First-principles data

compound & space group & case & functional & V/N [Å^3/atom] & experiment \\
\hline
W3TaSi5 & Cm & - & DFT-PBEsol & 14.4 & - \\
SiGe & Pmm2 & - & DFT (LDA) & 20.6 & - \\
ordered AlSb$_{0.5}$As$_{0.5}$ & Pmn2$_{1}$ & - & MACE-MPA-0 (machine-learned potential) & 26.3 & - \\
Ni$_{3}$Ga$_{2}$Sn$_{2}$ & Cm & - & DFT (LDA) & 15.3 & - \\
FeCoMn$_{2}$ & F$\bar{4}$3m & (111) biaxial strain, ε = +2% & MEAM (force field) & 12.1 & - \\
CsPbHBr$_{2}$ & P4/mmm & - & DFT (LDA) & 30.5 & - \\
ordered Cd$_{0.5}$Hg$_{0.5}$S & Pmn2$_{1}$ & - & Stillinger-Weber (force field) & 25.0 & - \\
Ge$_{3}$Si$_{2}$C$_{3}$ & Amm2 & - & PET-OMAD-S (machine-learned potential) & 14.1 & - \\
SrMnOS & R3m & at 4 GPa & DFT-PBE & 17.3 & - \\
Ge$_{9}$SnSi$_{2}$ & Cm & +4.5% axial strain in the [010] direction & GFN1-xTB (tight binding) & 24.8 & - \\
wurtzite aluminium antimonide & P6$_{3}$mc & (10$\bar{1}$0) biaxial strain, ε = -1.5% & DFT-PBEsol & 28.7 & unstrained AlSb (F-43m): volume = 28.86 Å³/atom (diffraction) \\
scandium orthotantalate & P$\bar{4}$m2 & at 7.5 GPa & DFT-PBEsol & 10.1 & - \\
Al5BN6 & R3 & -1.2% uniaxial strain along [0001] & DFT-PBEsol & 9.5 & - \\
Zr4PtZn & C2/m & -1% biaxial strain in the (001) plane & PW91 & 20.0 & - \\
TaW4Mo3 & Cmmm & - & PET-MAD-S 1.6 (machine-learned potential) & 16.1 & - \\
NiZnTe2 & R3m & - & SevenNet-0 (machine-learned potential) & 26.2 & - \\
aluminum orthoniobate & P$\bar{4}$m2 & at 12 GPa & PET-OMat-S (machine-learned potential) & 9.6 & - \\
B5AlN6 & R3 & - & TPSS & 6.7 & - \\
ordered Hf$_{0.6}$Ti$_{0.4}$N & R$\bar{3}$m & -1% axial strain in the [0001] direction & DFT-PBEsol & 10.5 & - \\
rock-salt strontium monosulfide & - & - & DFT-PBEsol & 26.7 & volume = 27.14 Å³/atom (diffraction) \\
wurtzite gallium monoarsenide & P6$_{3}$mc & - & Tersoff (force field) & 22.6 & GaAs (F-43m): volume = 22.59 Å³/atom (diffraction) \\
ordered AlP$_{0.5}$As$_{0.5}$ & P3m1 & - & GFN1-xTB (tight binding) & 21.4 & - \\
ordered Mg$_{0.5}$Hg$_{0.5}$Se & R$\bar{3}$m & - & vdW-DF-cx & 22.4 & - \\
HfZr3O8 & Amm2 & - & PET-MAD-S 1.6+D3(BJ) (machine-learned potential) & 11.1 & - \\